First-principles data

Q: What does HSE give for RhAsO4 [Cmcm]?
A: The calculated band gap E$_g$ is 2.1 eV.

Q: What does r²SCAN give for Ca$_2$P [R-3m]?
A: The calculated band gap E$_g$ is 0.0 eV.

Task: estimate the HSE result for CuZnTeI [P3m1].
Answer: calculated band gap E$_g$ 2.3 eV

When MnSb2O4 (P42/mbc) is measured, the band gap is 2.65 eV (optical band gap).
Task: estimate the HSE result for MnSb2O4 [P42/mbc].
Answer: calculated band gap E$_g$ 2.6 eV

Task: estimate the HSE result for NaTl$_2$BiF$_6$ [Fm-3m].
Answer: calculated band gap E$_g$ 4.9 eV

Task: estimate the r²SCAN result for NaIn(SeO$_3$)$_2$ [Pnma].
Answer: calculated band gap E$_g$ 4.0 eV

Task: estimate the HSE result for anti-Ruddlesden-Popper Ca$_4$Sb$_2$O [I4/mmm].
Answer: calculated band gap E$_g$ 1.6 eV

Q: What does r2SCAN+rVV10 give for KGeF$_3$ [R3m]?
A: The calculated band gap E$_g$ is 4.8 eV.

Experiment gives WO2Cl2 (Cc) a band gap of 2.8 eV (UV-vis diffuse reflectance).
Task: estimate the HSE result for WO2Cl2 [Imm2].
Answer: calculated band gap E$_g$ 2.9 eV

Task: estimate the r2SCAN+rVV10 result for Tb$_2$CdO$_2$Cl$_4$ [P-3m1] (remark: 4f levels left out).
Answer: calculated band gap E$_g$ 4.6 eV

Q: What does r²SCAN give for Ca$_2$Pd$_2$Si [Fdd2]?
A: The calculated band gap E$_g$ is 0.0 eV.

Task: estimate the DD-r2SCANH with spin-orbit coupling result for Zr$_2$Te$_4$O$_{11}$Br$_2$ [P-1].
Answer: calculated band gap E$_g$ 4.3 eV

In experiments on TaO2F (Pm-3m), the optical gap is 4.1 eV (powder, diffuse reflectance).
Q: What does HSE give for TaO$_2$F [P-4m2]?
A: The calculated band gap E$_g$ is 3.6 eV.

Measurements on Mg2Si (Fm-3m) find a band gap of 0.78 eV (antifluorite, indirect, extrapolated to 0 K, electrical measurements).
Q: What does DD-r2SCANH give for Mg2Si [Fm-3m]?
A: The calculated band gap E$_g$ is 0.7 eV.

Task: estimate the r²SCAN result for Tl$_2$Ni$_3$S$_4$ [Fmmm].
Answer: calculated band gap E$_g$ 0.6 eV

Task: estimate the G0W0 with spin-orbit coupling result for Sc$_2$(SeO$_3$)$_3$·3H$_2$O [R3c].
Answer: calculated band gap E$_g$ 7.8 eV

Task: estimate the r²SCAN result for NaGaTeSe [Cc].
Answer: calculated band gap E$_g$ 2.2 eV

In the lab, NbB2 (P6/mmm) shows a band gap of 0 eV (a metal, no gap).
Task: estimate the r²SCAN result for NbB2 [I41/amd].
Answer: calculated band gap E$_g$ 0.0 eV

Q: What does GW (G0W0@r2SCAN) give for K$_4$B$_5$N$_5$F$_4$ [Pc]?
A: The calculated band gap E$_g$ is 7.1 eV.

Task: estimate the HSE result for NaAuS$_2$ [C2/m].
Answer: calculated band gap E$_g$ 1.2 eV

Q: What does r2SCAN+rVV10 give for AlSb2S4Cl [C2/m]?
A: The calculated band gap E$_g$ is 1.6 eV.

Task: estimate the r2SCAN+rVV10 result for ZrO2SCl4 [P-1].
Answer: calculated band gap E$_g$ 2.5 eV

Task: estimate the HSE result for Cs$_2$CuMoCl$_6$ [Fm-3m].
Answer: calculated band gap E$_g$ 2.7 eV

Q: What does HSE give for F6 Rb3 Tb1 [R3, no. 146] (remark: 4f levels left out)?
A: The calculated band gap E$_g$ is 8.2 eV.

Q: What does r²SCAN give for Pd6SiAs2 [P-62m]?
A: The calculated band gap E$_g$ is 0.0 eV.

Task: estimate the HSE result for BeSiAs$_2$ [P-4m2].
Answer: calculated band gap E$_g$ 1.3 eV

Q: What does HSE give for CsBi$_3$S$_5$ [Pnma]?
A: The calculated band gap E$_g$ is 2.0 eV.

Task: estimate the HSE result for SBrCl3 [Pc].
Answer: calculated band gap E$_g$ 3.0 eV

Task: estimate the HSE result for Ba$_2$TaSbO$_6$ [R3].
Answer: calculated band gap E$_g$ 3.6 eV

Task: estimate the HSE result for Rb2SiO3 [Cmcm].
Answer: calculated band gap E$_g$ 5.2 eV

Task: estimate the r²SCAN result for Ca$_3$(SeO$_3$)$_2$Cl$_2$ [C2/m].
Answer: calculated band gap E$_g$ 4.7 eV

Q: What does HSE give for Sn$_3$Se$_2$Br$_2$ [C2/m]?
A: The calculated band gap E$_g$ is 1.0 eV.